CBrN [Pmmn], at 8 GPa; DFT-LDA; computed direct gap E$_{g}$,dir 4.003 eV
AgHg$_{2}$AlSe$_{2}$S$_{2}$ [Cm]; MS0; formation energy per atom -0.42 eV per atom
Y$_{3}$Zn$_{2}$Si [P4/mmm]; DFT (PBEsol); lowest ω$_{opt}$(Γ) (< 0 if imaginary) 70.42 1/cm
LuInSi$_{2}$O$_{7}$ [C2]; r2SCAN meta-GGA; electron effective mass m* 0.46 mₑ
Hf$_{2}$TaVS$_{4}$Se$_{4}$ [C2/m]; HSE06+D3(BJ) (remark: doubtful: the cell and its end members may not have kept one structure); mixing energy relative to HfTaS$_{2}$Se$_{2}$ and HfVS$_{2}$Se$_{2}$ in the P2/m structure -60.00 meV/atom
solid hydrogen peroxide (HO), +0.8% (110) biaxial strain; HSE06+D3 (remark: without LO-TO splitting); highest-frequency Γ mode without LO–TO splitting 3432 1/cm
CsTaO$_{3}$ [Cmmm]; DFT (PBEsol); polycrystalline transverse sound velocity 2.798 km s⁻¹; θ$_{D}$ from elastic constants 380.9 K
In$_{2}$Ga$_{2}$PSbN$_{2}$ [Pm]; PET-OMat-S (machine-learned potential); formation energy per atom 0.03 eV per atom
NiP [Cmcm], on the lattice of MoP; r²SCAN+SOC; D(E) averaged from about 0.2 eV below to about 0.2 eV above E$_{F}$ 0.482 states/eV per atom; mean Fermi velocity ⟨v$_{F}$⟩ 5.203 10⁵ m/s
GaAsO4 [I-4]; DFT (PBEsol); elastic stiffness constant C$_{33}$ 38.93 GPa; elastic stiffness constant C$_{44}$ 15.02 GPa; longitudinal sound velocity v$_{l}$ (polycrystalline) 3.480 km s⁻¹; polycrystalline transverse sound velocity 2.003 km s⁻¹; θ$_{D}$ from elastic constants 260.8 K
Ca$_{8}$ZnAg$_{3}$ [P422]; PET-OMat-S (machine-learned potential) (remark: doubtful: the cell and its end members may not have kept one structure); mixing energy relative to Ca$_{2}$Ag and Ca$_{2}$Zn in the I4/mcm structure 2.992 meV/atom
Pd4S [P-421c], +2% uniaxial strain along [110], other dimensions held; DFT (PBEsol); lowest ω$_{opt}$(Γ) (< 0 if imaginary) 55.10 1/cm
MgCdZn$_{3}$S$_{5}$ [R3m], +2% uniaxial deformation along [1$\bar{1}$00]; DFT (PBEsol); lowest ω$_{opt}$(Γ) (< 0 if imaginary) 35.10 1/cm; mean high-frequency relative permittivity 5.724; direction-averaged n(0) 2.393
Au3Si [Pmm2]; HSE06 hybrid DFT; D(E) averaged from about 0.2 eV below to about 0.2 eV above E$_{F}$ 0.247 states/eV per atom; mean Fermi velocity ⟨v$_{F}$⟩ 11.21 10⁵ m/s
Cs2Zn3Zr2S8 [P-1]; MACE-MPA-0+D3(BJ) (machine-learned potential); formation energy per atom -1.23 eV per atom
SrO2 [Cmcm]; DD-r²SCANH; computed direct gap E$_{g}$,dir 6.987 eV
Br3F [Cmc21], at 2 GPa; HSE06+D3; computed energy band gap 2.67 eV
GaInAsSb [P3m1], +1.5% biaxial strain in the (11-20) plane; DFT-LDA; V/N 28.4 Å³ per atom
TaW2Mo5 [I4/mmm]; DFT (PBEsol); lowest ω$_{opt}$(Γ) (< 0 if imaginary) 122.6 1/cm
Ge3SSe5 [P3m1]; rVV10 (remark: without LO-TO splitting); highest-frequency Γ mode without LO–TO splitting 317 1/cm
Ba$_{2}$OTe [P4/nmm], [001]–[100] shear strain: +3%; r2SCAN meta-GGA; average distance from each atom to its closest neighbor 2.788 Å; minimum first-shell distance around O 2.444 Å; largest O–ligand distance in the first coordination shell 2.715 Å
MnS$_{2}$ [R$\bar{3}$m], +3.6% (0001) biaxial strain; DFT-LDA; computed energy band gap 0.00 eV; vs observed: unstrained MnS2 (Pa-3): band gap 2.0 eV (approximate value quoted from Zhou et al.)
Ta8Al [I4/mmm], +0.5% biaxial strain in the (001) plane; PET-OMAD-S (machine-learned potential); lowest ω$_{opt}$(Γ) (< 0 if imaginary) 52.57 1/cm
BaAg$_{2}$SnS$_{4}$ [I222], -3.6% uniaxial deformation along [010]; HSE06 hybrid DFT; largest Sn–ligand distance in the first coordination shell 2.393 Å; average Poisson strain 1.234 %
CsF$_{2}$ [I4/mmm], [110]–[001] shear strain: +1.8%; PET-OMAD-S (machine-learned potential) (remark: doubtful: the differences between the cells may be largely numerical noise or rounding; without LO-TO splitting); highest-frequency Γ mode without LO–TO splitting 369 1/cm
B$_{5}$N$_{4}$P [I$\bar{4}$]; GFN1-xTB (tight binding); electron effective mass m* 0.75 mₑ
WMoSiGe$_{3}$ [Amm2]; MS-B86bl; D(E) averaged from about 0.2 eV below to about 0.2 eV above E$_{F}$ 0.161 states/eV per atom
Pd4Mo [R-3m], on the lattice of Ta4Mo; DFT (PBEsol); D(E) averaged from about 0.2 eV below to about 0.2 eV above E$_{F}$ 0.902 states/eV per atom; unscreened plasma energy averaged over polarisation directions 3.278 eV; in-plane Drude plasma frequency 3.462 eV; bare c-axis plasma frequency ω$_{p}$,c 2.875 eV; product of resistivity and electron mean free path, averaged over directions 15.34 10⁻¹⁶ Ω m²; basal-plane ρλ 13.71 10⁻¹⁶ Ω m²
VNi2 [Cmcm]; DFT (PBEsol); lowest ω$_{opt}$(Γ) (< 0 if imaginary) 144.3 1/cm
CsRbLi$_{4}$BiSb [Pmm2], under 4 GPa; HSE06 hybrid DFT; V/N 26.5 Å³ per atom
PtIn$_{2}$ [Fm$\bar{3}$m], +2.25% uniaxial deformation along [110]; WC; lowest ω$_{opt}$(Γ) (< 0 if imaginary) 128.6 1/cm
InGaAs2 [P4/nmm]; DFT (PBEsol); highest zone-center phonon frequency of the computed cell 213.4 1/cm